1. Zn<sub>2</sub>SiS<sub>2</sub> [Pmn2<sub>1</sub>], (110) slab: DFT-r2SCAN γ<sub>surf</sub> 0.86 J/m²
2. AgNbS<sub>2</sub> [R3m], carriers: both: DFT-HSE06 minimum vertical separation between the two highest valence bands near the VBM (HSE06) 2.37 eV, e–h direction contrast at the HSE06 level 2.6, HSE06 max(⟨m<sub>e</sub>*⟩, ⟨m<sub>h</sub>*⟩) 0.63 m_0
3. ZnAlSbTe [Pca2<sub>1</sub>]: DFT-r2SCAN formation energy from the elements -0.40 eV/atom
4. Sr<sub>4</sub>YN<sub>3</sub> [R-3m], spin-orbit: if heavy: DFT-r2SCAN r2SCAN square-wire resistivity ρ (w = 8 nm, T = 300 K, any SOC correction included) 21.9 μΩ-cm
5. ordered Hf<sub>0.75</sub>Ti<sub>0.25</sub>O<sub>2</sub> [P-1]: DFT-r2SCAN formation energy from the elements -3.65 eV/atom
6. LiDy<sub>2</sub>Rh [Fm-3m], (100) slab, different surface termination: DFT-PBEsol γ<sub>surf</sub> 1.22 J/m²
7. V<sub>3</sub>Co<sub>2</sub>PN [Fd-3m]: DFT-r2SCAN net magnetization 0.57 μB per atom
8. MgAl<sub>2</sub>Ge<sub>2</sub> [P-3m1]: r²SCAN+rVV10 G-modulus 40 GPa, Young's modulus (Y) 101 GPa
9. Ag<sub>3</sub>Pb<sub>2</sub>Si<sub>3</sub>P<sub>6</sub> [I-43m], (110) slab: r²SCAN+rVV10 (remark: may be polar) γ<sub>surf</sub> 0.98 J/m²
10. ordered Au<sub>2</sub>Ga<sub>0.4</sub>Al<sub>6.6</sub>N<sub>7</sub> [P3m1]: DFT-r2SCAN frequency of the lowest Γ-point optical mode 9 cm-1, frequency of the highest optical mode at q = 0 neglecting LO–TO splitting 899 cm-1
11. moganite (SiO<sub>2</sub>): DFT-r2SCAN bulk modulus B 26 GPa; vs experimental value: SiO2 (rutile type, P42/mnm): bulk modulus 306 GPa (single crystal, Brillouin scattering)
12. U2Cr2C3 [C2/m]: DFT-r2SCAN atomic volume 12.1 Å³ per atom